Calculated properties

lithium titanium sulfide (Li4TiS4) (space group No. 121); r2SCAN; volume: 20.5 Å³ per atom
LiFeCl4 (space group I-4); HISS (remark: doubtful: it relaxed to a cell whose proportions differ from the given one's by over 8%); volume: 30.0 Å³ per atom
ordered Na0.75Li0.25HTe (space group No. 1); PBEsol; volume: 27.8 Å³ per atom
Hf2MoSiC4 (space group P3m1), +1.5% uniaxial strain along [1-100]; r2SCAN; volume: 13.7 Å³ per atom
thallium lithium cadmium oxide (TlLiCd3O4) (space group No. 8); MACE-MPA-0 (machine-learned potential); volume: 16.0 Å³ per atom
intermetallic Cu4Al3 (space group No. 71); PET-OMat-S (machine-learned potential); volume: 13.2 Å³ per atom
chromium zirconium tungsten nitride (CrZrWN3) (space group No. 156); r2SCAN; volume: 10.2 Å³ per atom
lead calcium fluoride (PbCaF4) (space group No. 123); PET-MAD-S 1.6+D3(BJ) (machine-learned potential); volume: 15.3 Å³ per atom
SrPdGe3 (space group Fmm2); LDA; volume: 19.8 Å³ per atom
intermetallic VNi6Bi (space group No. 123), -3% isotropic strain within the (001) plane; PBEsol; volume: 11.8 Å³ per atom
indium sulfide (InS) (space group No. 12); r2SCAN+D3(BJ); volume: 26.5 Å³ per atom; vs experimental value: InS (Pnnm): volume = 23.29 Å³/atom (diffraction)
barium silver phosphide (Ba2AgP) (space group No. 160); WC; volume: 36.2 Å³ per atom
intermetallic Zr5Ru3 (space group No. 123); MACE-MPA-0 (machine-learned potential); volume: 18.8 Å³ per atom
ordered PbSe0.5Te0.5 (space group No. 164); r2SCAN+rVV10+SOC; volume: 38.7 Å³ per atom
intermetallic Ba2CuZnGa2 (space group No. 187); PET-OMAD-S (machine-learned potential); volume: 26.8 Å³ per atom
Sc2ZrN2 (space group Immm); PBEsol; volume: 13.8 Å³ per atom